First-principles data

orthorhombic Ta₂FeCo (Amm2) by r²SCAN => mean interband ε2 from 800 to 2500 nm 38
monoclinic LiAlB₂O₅ (C2/c) by r²SCAN => elastic constant (C44) 24.6 GPa, elastic constant (C55) 19.1 GPa, elastic constant (C66) 50.0 GPa, elastic constant (C15) 4.2 GPa, elastic constant (C25) 5.2 GPa, elastic constant (C35) 3.2 GPa
hexagonal La₆MnTe₂ (P6̄2m) by r2SCAN+rVV10 => electrons per atom (filled shells, Te 5s) 1.6, band centre from the Fermi level (filled shells, Te 5s) -12.11 eV, electrons per atom (filled shells, Te 5p) 4.3, band centre from the Fermi level (filled shells, Te 5p) -3.99 eV
triclinic Ni₂Mn₃Nb(PO₄)₆ (P1) by r2SCAN+U => electron density of states mass 1.5 m_e, effective density of conduction states at 300 K 4.6e+19 per cm³, distance to the next conduction band of its spin 0.41 eV, distance to the conduction bottom of the other spin 0.11 eV, hole mass 3.5 m_e, hole density of states mass 2.3 m_e
triclinic C₁₂H₃₈B₄N₂O₆ (P1̄) by r2SCAN+rVV10 => elastic constant (C45) -0.6 GPa, elastic constant (C46) -0.1 GPa, elastic constant (C56) 0.8 GPa
tetragonal Pd₄CuIn₃ (P4/mmm) by r²SCAN => states at the Fermi level per eV per atom of its element (Pd 4d) 0.21, states at the Fermi level per eV per atom of its element (Cu 3d) 0.12, states at the Fermi level per eV per atom of its element (In 5s) 0.067, states at the Fermi level per eV per atom of its element (In 5p) 0.29
Sr2FeTaO6 (P21/c) by HSE => calculated band gap 3.6 eV; vs experimental value: Sr2FeTaO6 (alloy, Pnma): band gap = 2.08 eV (nanostructure, diffuse reflectance)
hexagonal LaPd₂Cu₃ (P6/mmm) by r²SCAN => states at the Fermi level per eV per atom of its element (La 5d) 0.47, states at the Fermi level per eV per atom of its element (La 4f) 0.034, states at the Fermi level per eV per atom of its element (Pd 4d) 0.063, states at the Fermi level per eV per atom of its element (Cu 3d) 0.068